When BaZrO2 (space group R3m) (under uniaxial strain of -2% in the [0001] direction) is calculated with PET-MAD-S 1.6 (machine-learned potential), the atomic volume is 19.8 Å³/atom.

We ran LDA on ordered Ge0.5Si0.5O2 (space group C2) (P = 3 GPa) and found that its atomic volume is 13.0 Å³/atom.

We ran PET-OMAD-S+D3(BJ) (machine-learned potential) on AlB7N8 (space group P-6m2) (P = 1 GPa) and found that its atomic volume is 9.5 Å³/atom.

We ran PBE+D3 on ordered AlAs0.5Sb0.5 (space group R3m) and found that its atomic volume is 26.3 Å³/atom.

When Ca6SnO8 (space group Fm-3m) is calculated with rigid-ion Morse (force field), the atomic volume is 14.4 Å³/atom.

We ran PBE on Al2Ti (space group Immm) and found that its atomic volume is 16.4 Å³/atom. In the lab, Al2Ti (Cmmm) shows a volume of 16.09 Å³/atom (diffraction).

When MgCd2ZnO4 (space group Cm) (P = 10 GPa) is calculated with PBEsol, the atomic volume is 12.9 Å³/atom.

When ordered Sc0.8Al0.2N (space group R-3m) is calculated with PBEsol, the atomic volume is 10.6 Å³/atom.

When B2NP (space group Cm) (under uniaxial strain of -2.4% in the [001] direction) is calculated with SevenNet-0+D3(BJ) (machine-learned potential), the atomic volume is 9.1 Å³/atom.

When PtCdSeTe (space group P4/mmm) is calculated with PET-OMAD-S (machine-learned potential), the atomic volume is 21.7 Å³/atom.

When Ta3Nb3CN5 (space group Cm) is calculated with MACE-MPA-0 (machine-learned potential), the atomic volume is 10.9 Å³/atom.

We ran LDA on SrEuTi2O6 (space group I-42m) and found that its atomic volume is 11.3 Å³/atom.